Calculated properties

According to DFT-r2SCAN, YIrW3O12 [R-3] has a compression modulus of 45 GPa. According to DFT-r2SCAN, monoclinic TiVCoRuAs2 [P2_1/m] has a compression modulus of 183 GPa. According to DFT-r2SCAN, ZnAl2Se4 [P-42c] has a compression modulus of 16 GPa. Experimentally, ZnAl2Se4 (defect chalcopyrite, I-4) has a bulk modulus of 43.7 GPa (second-order Birch-Murnaghan fit, high-pressure X-ray diffraction). According to r2SCAN+rVV10, hexagonal Y5Bi3 [P6_3/mcm] has a compression modulus of 64 GPa. According to DFT-r2SCAN, TaV4Mn [F-43m] has a compression modulus of 162 GPa. According to DFT-r2SCAN, Fe9BeAl17 [I4mm] has a compression modulus of 122 GPa. At the r2SCAN+rVV10 level, orthorhombic ordered RbSe0.25S0.75 [Cmmm] shows a compression modulus of 17 GPa. According to DFT-PBEsol, trigonal Co3Ni3C [P31m] has a compression modulus of 231 GPa. According to DFT-r2SCAN, TiTaCo6 [Fm-3m] has a compression modulus of 235 GPa. According to DFT-r2SCAN, tetragonal Mg4Ni2GeO8 [I4/mmm] has a compression modulus of 163 GPa. According to DFT-r2SCAN, hexagonal W2Be2C3 [P6_3/mmc] has a compression modulus of 322 GPa. At the DFT-r2SCAN level, CaAl2Se4 [R-3m] shows a compression modulus of 25 GPa. According to DFT-r2SCAN, hexagonal Nb6Mn6Si4BAs [P-62m] has a compression modulus of 161 GPa. At the DFT-r2SCAN level, hexagonal NbC [P6_3/mmc] (nonmagnetic calculation) shows a compression modulus of 312 GPa. Measurements on NbC (Fm-3m) find a bulk modulus of 281 GPa (powder, synchrotron X-ray diffraction in a diamond anvil cell to 38 GPa). According to DFT-r2SCAN, tetragonal MoC [I4_1md] has a compression modulus of 368 GPa. At the DFT-r2SCAN level, orthorhombic Cr3C2 shows a compression modulus of 233 GPa. As measured, Cr3C2 (Pnma) has a bulk modulus of 319 GPa (polycrystal, ultrasonic interferometry). According to r2SCAN+rVV10, orthorhombic BaMgSb2 [Pnma] has a compression modulus of 37 GPa. According to DFT-r2SCAN, orthorhombic MnCoB [Pmma] has a compression modulus of 237 GPa. According to DFT-r2SCAN, rhombohedral TiMn2 [R-3m] has a compression modulus of 70 GPa. According to DFT-r2SCAN, Tm3ScS6 [F222] has a compression modulus of 59 GPa. According to DFT-r2SCAN, tetragonal Zr3TaMoTc3C4 [P4mm] has a compression modulus of 265 GPa. According to DFT-PBEsol, tetragonal Ni4Pd4Cu [I4/mmm] has a compression modulus of 207 GPa. At the DFT-r2SCAN level, antiperovskite MgCo3C shows a compression modulus of 182 GPa. According to DFT-r2SCAN, monoclinic CrTa17N9 [Cm] has a compression modulus of 288 GPa. At the DFT-r2SCAN level, tetragonal Mn4Cu2AlGe [I4mm] shows a compression modulus of 102 GPa. According to DFT-r2SCAN, orthorhombic RuO(OH) [Pmn2_1] has a compression modulus of 193 GPa. At the DFT-r2SCAN level, cubic LiCo3C [Pm-3m] shows a compression modulus of 158 GPa. At the DFT-r2SCAN level, tetragonal ordered Mg0.25Zn0.75O [I4/mmm] shows a compression modulus of 186 GPa. At the DFT-r2SCAN level, triclinic AlOsO4 [P-1] shows a compression modulus of 246 GPa. At the DFT-r2SCAN level, rhombohedral YZr3C2O2 [R-3m] shows a compression modulus of 192 GPa. According to r2SCAN+U, NiFe2O4 [Pmma] has a compression modulus of 178 GPa. In the lab, NiFe2O4 (Fd-3m) shows a bulk modulus of 198.2 GPa (single crystal, from measured single-crystal elastic constants). According to DFT-r2SCAN, Cr3Rh5 [Amm2] has a compression modulus of 208 GPa.